First-principles data

MACE-MPA-0 (machine-learned potential) gives ordered Mg0.5Cd0.5Cr2Se4 [#216] a Hill-averaged shear modulus GH of 21.36 GPa, a Hill-averaged Young's modulus of 57.73 GPa, a highest zone-center phonon frequency of the computed cell of 279.4 cm⁻¹, a mixing energy relative to CdCr2Se4 and MgCr2Se4 in the Fd-3m structure of -0.746 meV/atom, a VRH Poisson's ratio of 0.351 and a polycrystalline P-wave velocity of 4.274 km/s.
DFT (PBE) gives Ca4PAsI2(010) [#12] (4.4 Å slab) a surface energy σ of 0.54 J/m².
LAK gives PbCd2SeTe2 [Cm] (remark: doubtful: it includes the strain energy of another functional's geometry) a formation enthalpy of -0.57 eV atom⁻¹.
DFT-LDA gives Ga3SbS4(100) [#139] (8.2 Å slab) an E_vac − EF of 4.53 eV.
PBE+D3(BJ) gives an I-for-Se substitution (next to 3 Ga) in ordered In0.5Ga0.5Se [#160] (biaxially strained by +2% in the ordered crystal's own (0001) plane, 1 out of 14) a cell length a of 3.971 Å, a unit-cell edge length c of 24.24 Å, a ⟨d⟩ from the doped site to its 3 NNs of 2.864 Å and a lattice volume change on a per-atom basis of 0.881 %.
vdW-DF2 gives HfWO5 [Pmma] a calculated E_gap (HOMO-LUMO) of 0.149 eV.
revPBE gives rh-indium oxide(0001) (9.7 Å slab) a calculated Eg (direct) of 1.588 eV. Experiment gives bulk In2O3 (cubic bixbyite, Ia-3) a band gap of 2.7 eV (single crystal, photoemission).
DFT (PBE) gives the (110) surface of YScAs2 [P4/mmm] (11.2 Å film) (remark: doubtful: it includes the strain energy of another functional's geometry) a surface energy σ of 0.59 J/m².
DFT (PBE) predicts that the (001) surface of MoCr2Ge6 [C222] (6.7 Å film) (remark: doubtful) has a mean distance to the closest neighbouring atom of 2.546 Å, a slab thickness between the outermost nuclei of 4.757 Å and a minimum nearest-neighbour distance of 2.423 Å.
r2SCAN meta-GGA predicts that an In-for-Zn substitution (site 1 of 2) in CdZn2Te3 [#186] (sublattice concentration 1/12) has a cell length a of 4.452 Å, a unit-cell edge length c of 21.96 Å, a ⟨d⟩ from the doped site to its 4 NNs of 2.927 Å and a lattice volume change on a per-atom basis of 2.238 %.
r2SCAN meta-GGA gives the (100) surface of ThRhSi3 [I4mm] (4.2 Å film) (remark: doubtful) a density of states N(E) averaged over approximately EF ± 0.2 eV of 0.471 states/eV per atom.
DFT (PBE) predicts that neutral antisite Fe on the N sublattice in MnFe7N2 [#123] (40-atom simulation cell, with respect to the elemental phases) has an E_f of 4.30 eV.
DFT-LDA gives a neutral Si vacancy in FeSi-type OsSi [P213] (32-atom cell) a net spin magnetization integrated over the cell of 0.019 μ_B and a largest atomic spin magnetic moment of 0.005 μ_B.
r2SCAN meta-GGA gives fluorite-type nickel disilicide(111) (9.3 Å slab) an electronic density of states at the Fermi level N(EF) of 0.216 states/eV per atom.
DFT (PBE) predicts that a Sn-for-Al substitution in ordered Ga0.5Al0.5As [#115] (+2% biaxial strain in the (001) plane, 1/8 doping) has a cell length a of 4.144 Å, a unit-cell edge length c of 5.734 Å, a ⟨d⟩ from the doped site to its 4 NNs of 2.682 Å and a lattice volume change on a per-atom basis of 1.508 %.
HSEsol predicts that ordered YIn0.5Ga0.5AlN3 [#1] has a calculated largest energy gap near the Fermi level of 3.377 eV and a calculated E_gap (HOMO-LUMO) of 3.377 eV.